Crystal & Symmetry & System & Theory & Result & observed \\
\hline
AgSbTe$_2$ (silver antimony ditelluride) & #65 & same cell size and shape as AuSbTe$_2$ & r2SCAN & D(E) averaged from about 0.2 eV below to about 0.2 eV above E$_F$ 0.382 states/eV per atom; Hill shear modulus 19.98 GPa; VRH-averaged elastic modulus E 54.33 GPa; Poisson's ratio from the Hill-averaged bulk and shear moduli 0.360; speed of sound (longitudinal, polycrystalline) 3.501 km/s; v$_t$ (polycrystal) 1.639 km/s & unstrained AgSbTe2 (alloy, Fm-3m): longitudinal speed of sound 2.758 km/s (97% dense, ultrasonic pulse-echo), transverse speed of sound 1.629 km/s (97% dense, ultrasonic pulse-echo) \\
Na$_2$TlNbO$_4$ & #121 & (110) in-plane biaxial strain of +2%, no out-of-plane cell relaxation & HSE06 & calculated direct gap E$_g$,dir 4.719 eV; harmonic mean of the directional hole effective masses 2.456 m_e & - \\
VAg$_3$ & #194 & - & r2SCAN & cell volume per atom 17 Å3/atom & - \\
Ge$_3$Si$_2$C & #156 & - & rSCAN & D(E) averaged from about 0.4 eV below to about 0.4 eV above E$_F$ 0.109 states/eV per atom & - \\